Computed values

Calculations on anti-K2NiF4-type Ca4P2O with HSE06@PBE yield a calculated minimum direct band gap of 2.433 eV.

Calculations on Ta4Nb3C7 (R3m) ((0001) biaxial strain, ε∥ = +2%, ε⊥ = 0) with PET-OMat-S (machine-learned potential) yield a ΔE vs. the undeformed cell of 18.33 meV atom⁻¹ and a half-trace of the in-plane stress tensor (compression negative) of 12.54 GPa.

With DFT (PBEsol), we obtain for RuNi2Cu (R3m) an atomic volume of 11.5 Å^3/atom.

With DFT (PBE), we obtain for Mn2FePtNi4 (Pmm2) a calculated band gap Eg of 0.00 eV.

With hybrid DFT (HSE06), we obtain for an isolated sheet of WSSe (biaxially strained in plane by -1.5%) (remark: doubtful) an ionization energy of 6.09 eV.

Experiment gives unstrained NaScO2 (R-3m) a volume of 11.77 Å³/atom (diffraction). Calculations on O3-NaScO2 (R-3m) (+1.2% uniaxial strain along [0001]) with DFT (PBE) yield an atomic volume of 12.1 Å^3/atom.

As measured, MnFe2O4 (Fd-3m) has an ordered moment of 4.6 μB (spinel, for Mn, 4.2 K, tetrahedral A-site average, about 81% Mn, rest Fe, neutron diffraction). Calculations on spinel MnFe2O4 (Fd-3m) with DFT (r2SCAN) yield a largest atomic spin magnetic moment of 3.971 Bohr magnetons.

Calculations on Bi3AsO7 (P-1) (under biaxial strain of -1% in the (001) plane) with DFT (PBE) yield a length of lattice vector a of 6.384 Å, a unit cell dimension b of 7.070 Å, a cell length c of 7.612 Å, a mass density of 8.438 g cm⁻³, an average nearest-neighbour interatomic distance of 2.006 Å and a distance from arsenic to the closest atom in its first coordination shell of 1.833 Å.

With DFT-LDA, we obtain for a sheet of ZrSnSe4 (-1.6% biaxial strain in its plane) a calculated band gap Eg of 0.00 eV.

With SevenNet-l3i5 (machine-learned potential), we obtain for MoN (P6_3mc) a lowest zone-center optical phonon frequency (negative if imaginary) of 47.56 cm^-1.

Calculations on InCoAu2Sn2 (Immm) with DFT-LDA (remark: doubtful: it includes the strain energy of another functional's geometry) yield a formation enthalpy of -0.02 eV per atom.

Calculations on RbAgO (P4/nmm) with LDA (VWN) yield a calculated band gap Eg of 0.45 eV.